Simulation summary

With r2SCAN+rVV10, we obtain for Ag13Te (P-1) a shear modulus of 26 GPa and a Young's modulus of 71 GPa. With r²SCAN, we obtain for a (01-15) slab of AlCr2VO6 (R3) a surface energy of 1.8 J/m2. Calculations on Zr3TaN4 (Pm-3m) with r²SCAN yield a bulk modulus of 284 GPa. With r2SCAN+rVV10, we obtain for MgSi24As28 (C2/m) a formation energy of -0.1 eV/atom. Calculations on Sc3Ti2NiSb3 (P6_3/mcm) (without spin polarization) with r2SCAN+rVV10 yield a volume of 19 Å³/atom. With HSE, we obtain for B3 BeS a calculated least direct gap of 6.78 eV. Calculations on a (110) slab of ThRu2B2 (Fddd) with r²SCAN yield a work function of 4.4 eV. With r²SCAN, we obtain for Ca2Ru2Al2B (I4/mmm) a formation energy of -0.5 eV/atom. Calculations on V_Se (q = 0) in Pd5Se4 (P2_1/c) with r²SCAN yield a change of the net moment by a vacancy of 0.00 μB. With r2SCAN+U, we obtain for Y11CuW12O48 (C2/m) a formation energy of -2.8 eV/atom. Calculations on Li3AgIn4S8 (P-4) with the study of doping limits (r2SCAN, against HSE06's band edges) yield a p-type doping limit above the valence-band top of 0.61 eV, a n-type doping limit below the conduction-band bottom of 0.35 eV and a lower doping limit of 0.35 eV. Calculations on GdSnMoI7O24 (P1) with r2SCAN+rVV10 yield a formation energy of -0.9 eV/atom. Calculations on a (011) slab of K2PbSnBr2Cl4 (P1) with r2SCAN+rVV10 (remark: perhaps lowered by a distortion) yield a surface energy of 0.3 J/m2. Calculations on β-Ca2SiO4 (P21/c) with r²SCAN yield a volume of 12 Å³/atom. Experiment gives it a volume of 12.32 Å³/atom (diffraction). Calculations on a (0001) slab of Co3Ni2BeGe3 (P3m1) with r²SCAN yield a surface energy of 1.0 J/m2. Calculations on Co2MnAl (Fm-3m) with the study of a magnetic slab (r2SCAN) yield a rise of the most magnetic element's moment at the face of 0.55 μB. Calculations on C14 LuMg2 with r²SCAN yield a formation energy of -0.1 eV/atom. With r²SCAN, we obtain for a (111) slab of HoNi4Zn (F-43m) an adsorption energy of whole NH3 in r2SCAN of -1.02 eV. With r²SCAN, we obtain for Ca3SnS4 (Pm-3m) an electronic permittivity by r2SCAN of 11.49. With GGA-PBEsol, we obtain for BaCuGe (P6_3/mmc) a shear modulus of 21 GPa and a Young's modulus of 56 GPa. With r²SCAN, we obtain for Fe2Si (P-3m1) a density of 7.33 g/cm³, an energy above competing phases of 18 meV/atom, a cohesive energy of 4.87 eV/atom and a states at Fermi level of 0.27 per eV per atom. In experiments on Fe2Si (phase not stated), the density is 7 g/cm³. Calculations on Ag8BiIn8Te7S7At (P1) with HSEsol yield a calculated band gap of 0.7 eV. With r²SCAN, we obtain for LiScHf5Zr14O39 (P1) a formation energy of -3.7 eV/atom. Calculations on Al2SiO4F2 (Pnma) with HSE yield a magnetic moment of 0.0 μB/atom.